DFT results

formula	space group	functional	volume per atom [A^3/atom]	measured
TiTaW$_{2}$	Cmm2	EAM (force field)	16.8	-
ScYSi$_{2}$O$_{7}$	C2	DFT-PBE	12.5	-
Al$_{3}$As$_{2}$Sb	Imm2	PET-OMat-S (machine-learned potential)	25.6	-
GaAl$_{3}$Sb$_{4}$	R3m	DFT-PBEsol	29.2	-
Sn3Si5	Cm	SCAN	25.0	-
Li$_{2}$Pt$_{3}$SN$_{8}$	R$\bar{3}$m	DFT-PBE	11.1	-
Ag$_{2}$NiSn	P4/nmm	DFT-PBEsol	16.1	-
TlGaSe$_{2}$	I4/mcm	DFT-PBEsol	25.3	volume 26.01 Å³/atom (diffraction)
LaScO$_{3}$	R$\bar{3}$c	optB88-vdW	13.4	LaScO3 (Pnma): volume 13.31 Å³/atom (diffraction)
CuSe2	Pnnm	PET-OMat-S (machine-learned potential)	19.9	volume 19.43 Å³/atom (diffraction)
hexagonal antiperovskite Ba$_{3}$NBi	-	PET-MAD-S 1.6 (machine-learned potential)	34.4	-
LaGe2TaO8	I-4m2	DFT-PBEsol	12.7	-
B1 NaCl	-	DFT-PBEsol	21.9	volume 22.19 Å³/atom (diffraction)
Sn$_{3}$S$_{2}$Se$_{4}$	R3	PBE+D3(BJ)	24.5	-
NaLaO$_{2}$	I4$_{1}$/amd	RPBE	17.2	-
Ga$_{4}$AsP$_{3}$	P$\bar{4}$3m	DFT-PBE	21.5	-
Sr$_{2}$NI	R$\bar{3}$m	PBEsol+D3(BJ)	25.1	volume 26.83 Å³/atom (diffraction)
MgZnSnSiO$_{6}$	R3	DFT-PBE	10.6	-
orthorhombic perovskite CaTiO$_{3}$	-	PET-MAD-S 1.6 (machine-learned potential)	11.1	volume 11.18 Å³/atom (diffraction)
Bi$_{7}$As	R3m	r²SCAN+D3(BJ)	34.2	-
ScOs2	P63/mmc	DFT-r2SCAN	16.5	-
ThCoGa$_{4}$	Cmcm	MACE-MPA-0 (machine-learned potential)	17.9	-
Mo$_{2}$Te$_{3}$S	Cm	rVV10	24.7	-
zinc-blende AlP	-	MACE-MPA-0+D3(BJ) (machine-learned potential)	20.1	-